ordered Si0.1Ge0.9 (space group No. 119), -0.8% axial strain in the [110] direction | PET-OMAD-S (machine-learned potential) | volume per atom: 22.4 Å³ per atom
NiC2N2SeS (space group Cm) | vdW-DF2 | volume per atom: 18.3 Å³ per atom
Sb2Te5 (space group C2/m) | MACE-MPA-0+D3(BJ) (machine-learned potential) (remark: doubtful: it relaxed to a cell whose proportions differ from the given one's by over 8%) | volume per atom: 32.7 Å³ per atom
PbZn3SSe3 (space group No. 8) | r2SCAN meta-GGA | volume per atom: 24.6 Å³ per atom
4H-ZnS, under 5 GPa pressure | vdW-DF2 | volume per atom: 20.1 Å³ per atom [observed: ZnS (4-layer polytype, P63mc) at ambient pressure: volume 19.81 Å³/atom (diffraction)]
Mg3Te2S (space group No. 9), under 0.5 GPa pressure | vdW-DF3-opt2 | volume per atom: 29.2 Å³ per atom
orthorhombic WP | HSE06 hybrid DFT | volume per atom: 14.3 Å³ per atom [observed: volume 14.39 Å³/atom (diffraction)]
CsCl-type KH | DFT (PBEsol) | volume per atom: 18.6 Å³ per atom [observed: KH (Fm-3m): volume 23.15 Å³/atom (diffraction)]
ordered In0.5Ga0.5Te (space group No. 140), -0.5% axial strain in the [100] direction | MACE-MPA-0 (machine-learned potential) | volume per atom: 31.3 Å³ per atom
Sn2TaSe4Te2 (space group C2/m) | DFT (PBEsol) | volume per atom: 26.7 Å³ per atom
beta-Ti | vdW-DF3-opt1 | volume per atom: 16.5 Å³ per atom [observed: volume 17.68 Å³/atom (298 K, diffraction)]
Cd2AsCl (space group No. 122) | PET-OMAD-S (machine-learned potential) | volume per atom: 28.8 Å³ per atom